Calculated properties

r²SCAN run on α-TeVO4 (space group P21/c), +0.5% biaxial strain in the (100) plane finished: a-axis length = 5.075 Å, lattice constant b = 4.955 Å, unit-cell parameter c = 12.72 Å, D_calc = 5.242 g/cm3, avg. NN distance rNN = 1.844 Å, shortest V–neighbor distance in the first coordination shell = 1.708 Å [observed: TeVO4 (beta, monoclinic zigzag chain, P21/c): a = 4.379, b = 13.502, c = 5.446 Å (single crystal, P21/c setting, crystal structure determination, on the paper's own axes)]